Simulation summary

| Formula | Symmetry | System | Functional | Remark | Volume per atom [A^3/atom] | experimental value |
|---|---|---|---|---|---|---|
| Pb2ZrNbO6 | P4mm | - | SevenNet-0 (machine-learned potential) | - | 14.6 | - |
| Au3Be4Cd | R3, rhombohedral | - | DFT-r2SCAN | - | 13.3 | - |
| As5Ga3In2 | I-4m2, tetragonal | uniaxially strained by +0.75% along [110] | DFT-PBEsol | - | 24.9 | - |
| Al3O6Sc | R3, rhombohedral | - | MACE-MPA-0 (machine-learned potential) | - | 9.4 | - |
| MoO8Ti2V | Cmm2, orthorhombic | - | PET-OMat-S (machine-learned potential) | - | 10.9 | - |
| Si3Sn2 | Cm, monoclinic | +2% equibiaxial strain in (001) | GFN1-xTB (tight binding) | - | 26.3 | - |
| samarium(III) telluride | Pnma, orthorhombic | - | DFT (LDA) | - | 29.8 | - |
| CuAu-I-type MnPt | - | - | DFT-PBEsol | doubtful: the run may have ended in a false, metastable or unconverged electronic or spin state | 13.9 | volume = 13.79 Å³/atom (diffraction) |
| β-silicon nitride | - | - | WC | - | 10.5 | volume = 10.40 Å³/atom (295 K, diffraction) |
| 3C-BaCrO3 | - | - | DFT-PBEsol | not the ground state | 11.7 | - |
| CdSe2Zn | R3m, rhombohedral | - | rev-vdW-DF2 | - | 26.5 | - |
| CdTe5Zn4 | I-4m2, tetragonal | +0.5% equibiaxial strain in (001) | MACE-MPA-0 (machine-learned potential) | - | 31.3 | - |